Computed values

Crystal  Space group  Functional  Volume [Å³/atom]  observed
ScF3  Pm-3m  r2SCAN0  16  volume 16.15 Å³/atom (300 K, diffraction)
KFeO2  Pbca  PBE0  16  volume 15.55 Å³/atom (diffraction)
face-centered cubic aluminum  -  PBE0  16  volume 16.41 Å³/atom (diffraction)
α-zinc phosphide  P4_2/nmc  rVV10  19  volume 18.59 Å³/atom (diffraction)
orthorhombic rhodium germanide  -  OFR2  15  volume 15.01 Å³/atom (diffraction)
3R-ZrCl2  R3m  rev-vdW-DF2  21  volume 21.33 Å³/atom (diffraction)
monoclinic Hg3Se2Br2  C2/m  r2SCAN+rVV10  29  volume 28.79 Å³/atom (diffraction)
cubic Laves phase NbCo2  -  PBE0  14  volume 12.95 Å³/atom (diffraction)
hexagonal Laves phase CaMg2  -  r2SCAN+rVV10  28  volume 28.74 Å³/atom (293 K, diffraction)
orthorhombic NaB15  Imma  rev-vdW-DF2  8  volume 7.92 Å³/atom (diffraction)
tetragonal SrAuSi3  I4mm  optB88-vdW  20  -
triclinic ruthenium tetraphosphide  -  r²SCAN  16  volume 15.44 Å³/atom (diffraction)